First-principles data

crystal; symmetry; system; functional; remark; result; lab value
Ga2Al3N5; I4/mmm; +3.6% shear strain between [110] and [001]; r2SCAN+rVV10; -; calculated direct band gap 3.247 eV; Al0.6Ga0.4N (alloy, wurtzite, P63mc): band gap 4.72 eV (film, 295 K, optical transmission)
SnSi4; I-4m2; -; HISS; -; calculated direct band gap 0.968 eV; -
Y2TeH4; R-3m; -; hybrid DFT (HSE06); -; "calculated direct band gap 2.162 eV; shear modulus (VRH average) 57.96 GPa; Hill-averaged Young's modulus 139.5 GPa; elastic constant C11 169.7 GPa; elastic constant C12 39.23 GPa; elastic constant C13 28.41 GPa"; -
LaLi2AgP2; P-3m1, #164; -1.5% uniaxial strain parallel to [0001]; hybrid DFT (HSE06); -; "calculated direct band gap 0.909 eV; total energy per atom referenced to zero strain 1.569 meV/atom; uniaxial stress (+ tensile, − compressive) -1.862 GPa"; -
ordered Mg0.5Zn0.5Se; R-3m, #166; biaxially strained by -1.2% in the (10-10) plane; SCAN+rVV10; -; calculated direct band gap 1.092 eV; -
CdMg3TeS3; R3m, #160; +1% uniaxial strain parallel to [11-20]; hybrid DFT (HSE06); -; calculated direct band gap 2.542 eV; -
Bi2O2Se; I4/mmm, #139; at p = 7.5 GPa; PBE0; -; calculated direct band gap 2.952 eV; -
K2Te; Fm-3m; +1.5% uniaxial strain along [001]; hybrid DFT (HSE06); -; "calculated direct band gap 2.932 eV; total energy per atom referenced to zero strain 0.588 meV/atom; uniaxial stress (+ tensile, − compressive) 0.289 GPa"; -
ordered InP0.8Sb0.2; Imm2, #44; -; M06-SX; -; calculated direct band gap 0.697 eV; -
In2GaN3; P-3m1; +1.5% uniaxial strain along [0001], other dimensions held; GW (G₀W₀@HSE06); -; calculated direct band gap 1.509 eV; -
SnGeSSe; R3m; +3% biaxial strain in the (0001) plane; LDA+SOC; -; calculated direct band gap 0.306 eV; -
Zn2MgTe3; Cmc21, #36; -; hybrid DFT (HSE06); -; calculated direct band gap 2.578 eV; -
pyrite-type SiN2; -; +1% uniaxial strain parallel to [110]; hybrid DFT (HSE06); -; calculated direct band gap 7.234 eV; -
zinc-blende MgSe; F-43m; -; MVS; -; calculated direct band gap 4.030 eV; band gap 4.0 eV (zincblende)
ScSbO3; R3m, #160; -; LAK; -; calculated direct band gap 4.077 eV; -
Cd5S4Te; R3m; -; hybrid DFT (HSE06); -; calculated direct band gap 0.686 eV; CdS0.8Te0.2 (alloy, wurtzite, P63mc): optical gap 2.0 eV (film, direct allowed transition, optical transmission)
PbCaSr2Te4; P2/m, #10; -; DFT-PBEsol; -; calculated direct band gap 1.929 eV; -
wurtzite CdSe; P63mc, #186; sheared by +1.12% between the [1-100] and [0001] axes; r2SCANh; -; calculated direct band gap 1.626 eV; unstrained CdSe (hexagonal, P63mc): band gap 1.7 eV
CdPb3SeTe3; Amm2, #38; -; DFT (LDA); doubtful: the gap is so narrow that the bands may be crossed or inverted; calculated direct band gap 0.396 eV; -
HgCs2SiSe4; I-4, #82; -; hybrid DFT (HSE06); -; calculated direct band gap 2.428 eV; -
fluorite CaF2; -; -2.25% uniaxial strain parallel to [111]; hybrid DFT (HSE06); -; calculated direct band gap 9.711 eV; unstrained CaF2 (Fm-3m): smallest direct gap 12.1 eV (far-UV reflectance)
GeSiC2; P-6m2; +0.5% uniaxial strain along [1-100]; r2SCAN+D3(BJ); -; calculated direct band gap 1.900 eV; -
Ag3PS4; Pmn21; +1.5% biaxial strain in the (001) plane; r2SCAN+D3(BJ)-ATM; -; calculated direct band gap 1.562 eV; unstrained Ag3PS4 (Pmn21): band gap 2.43 eV (powder, diffuse reflectance)
BiInRb2I6; R-3, #148; biaxially strained by -1.2% in the (11-20) plane; hybrid DFT (HSE06); -; calculated direct band gap 1.073 eV; -
BiRhHf; F-43m, #216; -; DD-PBE0; -; calculated direct band gap 0.454 eV; -
Sc5Ga3N8; R-3m; on the lattice of Sc5Al3N8; hybrid DFT (HSE06); -; calculated direct band gap 2.686 eV; -
zinc blende Si0.5Ge0.5; -; -; hybrid DFT (HSE06); -; calculated direct band gap 2.613 eV; -
InLi2RbBr5Cl; P1, #1; at p = 1 GPa; DFT-PBEsol; -; calculated direct band gap 2.994 eV; -
Zn5HgMg2Se8; P3m1, #156; -1.5% uniaxial strain parallel to [11-20]; hybrid DFT (HSE06); -; "calculated direct band gap 1.467 eV; total energy per atom referenced to zero strain 1.142 meV/atom; uniaxial stress (+ tensile, − compressive) -0.990 GPa"; -
Cd6ZnS2Se5; R3m; -; PBE0; -; calculated direct band gap 2.224 eV; -
Zn4SSeTe2; P-42m, #111; -; GW (G₀W₀@HSE06); -; calculated direct band gap 2.273 eV; -
Cs3Ag2AuCl6; C2/m; -; RS-DDH; -; calculated direct band gap 7.276 eV; -